DFT results

Calculations on InAlNSb (Pm) with optB88-vdW (remark: doubtful: it includes the strain energy of another functional's geometry) yield a formation energy of -0.26 eV/atom.

Calculations on In2NAs (P-4m2, No. 115) with DFT-PBE yield a bulk modulus of 73 GPa.

Calculations on RuIr (P4/mmm, No. 123) with revPBE yield a density of states within about 0.2 eV of the Fermi level of 0.958 states/eV per atom and a mean Fermi velocity of 6.578 10⁵ m/s.

Calculations on ordered Si0.25Ge0.75O2 (C2, No. 5) (+2% uniaxial strain along [010], other dimensions held) with DFT-HSE06 yield a calculated band gap of 5.78 eV.

As measured, Cd0.25Zn0.75O (alloy, P63mc) has a band gap of 2.46 eV (film, near-band-edge luminescence). Calculations on ordered Cd0.25Zn0.75O (Pm, No. 6) with rSCAN yield a calculated smallest direct gap of 0.749 eV.

With DFT-PBE, we obtain for SrCo2Ga9 (P6/mmm, No. 191) a largest spin moment on one atom of 0.000 μB.

Calculations on TaWS4 (P-6m2) (-0.5% biaxial strain in the (0001) plane) with PBE+D3(BJ) yield a density of states within about 0.2 eV of the Fermi level of 0.383 states/eV per atom.

As measured, unstrained MgO (Fm-3m) has a band gap of 7.7 eV (approximate). With HSE06@PBE, we obtain for B1 MgO (+1.6% biaxial strain in the (111) plane, other dimensions held) a calculated smallest direct gap of 5.848 eV.

In experiments on Lu2O3 (cubic, Ia-3), the band gap is 5.8 eV. Calculations on A-type Lu2O3 with DFT-PBEsol yield a calculated band gap of 3.75 eV.

Calculations on CuAu-I Al0.5Ga0.5As with PET-OMat-S (machine-learned potential) yield a volume of 23.7 Å³/atom.

With PET-OMat-S+D3(BJ) (machine-learned potential), we obtain for ordered Mo0.75W0.25S2 (Imm2, No. 44) (+1% biaxial strain in the (010) plane) an energy relative to the unstrained cell of 2.921 meV/atom and a mean in-plane stress, positive in tension of 2.612 GPa.

In experiments on InGaO3 (β-Ga2O3 type, C2/m), the band gap is 3.3 eV (approximate). Calculations on InGaO3 (R-3, No. 148) with WC yield a calculated band gap of 1.66 eV.

With DFT-PBEsol, we obtain for HfO2 (P42/nmc) (+3% shear strain between [001] and [100]) an energy relative to the unstrained cell of 0.884 meV/atom and a shear stress of 0.866 GPa.

Calculations on LiSbCr4O8 (Imm2, No. 44) with DFT-PBEsol (remark: doubtful: differences from other cells or methods may come from unequal k-meshes, smearings or other settings) yield a largest spin moment on one atom of 2.290 μB.

With DFT-PBEsol, we obtain for Na2TlAlCl6 (P4/mmm, No. 123) a lattice constant a of 5.390 Å, a lattice constant c of 10.26 Å, a density of 2.729 g/cm³ and a mean distance to the nearest neighbour of 2.654 Å.

With DFT-PBE, we obtain for Fe3CoB4 (C222) a calculated band gap of 0.00 eV.

With DFT (LDA), we obtain for Hf3S4Se2 (P-3m1, No. 164) (-1% biaxial strain in the (0001) plane) an energy relative to the unstrained cell of 2.436 meV/atom and a mean in-plane stress, positive in tension of -1.687 GPa.

Calculations on a 2D form of BiSb3Se2Te4 (+0.5% uniaxial strain along a shortest lattice vector) with HSE06@PBE yield a calculated band gap of 1.01 eV.

With HSE06@PBE, we obtain for ZrSi2O6 (C2, No. 5) a calculated band gap of 6.87 eV.

Experimentally, YAlO3 (perovskite, Pnma) has a formation enthalpy of -1813.4 kJ/mol (298 K). With DFT (LDA), we obtain for YAlO3 (R32) (remark: doubtful: it includes the strain energy of another functional's geometry) a formation energy of -3.47 eV/atom.

When unstrained AgGaS2 (I-42d) is measured, the volume is 21.30 Å³/atom (diffraction). Calculations on chalcopyrite AgGaS2 (I-42d, No. 122) (-2% biaxial strain in the (001) plane) with DFT-PBE yield a volume of 21.8 Å³/atom.

Calculations on ordered SnS0.5Se0.5 (R-3m, No. 166) with MACE-MPA-0 (machine-learned potential) yield a volume of 26.4 Å³/atom.

With DFT-PBEsol, we obtain for a 2D form of ordered GeS0.5Se1.5 (remark: doubtful: it includes the strain energy of another functional's geometry) a formation energy of -0.17 eV/atom.

Calculations on TiTa2Nb2Ru5 (P4/mmm) (+3% biaxial strain in the (001) plane) with DFT-r2SCAN yield a density of states within about 0.2 eV of the Fermi level of 1.171 states/eV per atom and a mean in-plane stress, positive in tension of 6.190 GPa.

Experimentally, ZrN (Fm-3m) at ambient pressure has a volume of 11.99 Å³/atom (diffraction). With DFT-PBE, we obtain for rock-salt ZrN (at 2 GPa) a volume of 12.1 Å³/atom.

With r²SCAN+D3(BJ), we obtain for BiAs (F-43m, No. 216) a density of states within about 0.2 eV of the Fermi level of 0.429 states/eV per atom.

In experiments on LaIr5 (P6/mmm), a = 5.399, c = 4.203 Å (diffraction). With DFT-r2SCAN, we obtain for LaIr5 (P6/mmm) a density of 17.11 g/cm³, a mean distance to the nearest neighbour of 2.723 Å, a lattice constant a of 5.351 Å, a lattice constant c of 4.305 Å and a mean distance from the La site to its 18 nearest neighbours of 3.319 Å.

Calculations on PtNiCu2Al4 (Pmmm, No. 47) (-1% biaxial strain in the (001) plane) with DFT (LDA) yield a density of states within about 0.2 eV of the Fermi level of 0.244 states/eV per atom.

With PBE+U, we obtain for rhombohedral BiFeO3 a calculated band gap of 2.18 eV.

Calculations on BaSrTi2S6 (P4/mmm, No. 123) with SevenNet-l3i5 (machine-learned potential) yield a formation energy of -1.58 eV/atom.

Calculations on ordered InAs0.625Sb0.375 (Pm, No. 6) (-1.5% biaxial strain in the (100) plane) with DFT-PBE yield a volume of 31.5 Å³/atom.

With RPBE+D3, we obtain for a sheet of Bi2Se2Te (+1.6% biaxial strain in its plane) an energy relative to the unstrained cell of 3.428 meV/atom and a mean in-plane stress, positive in tension of 1.180 N/m.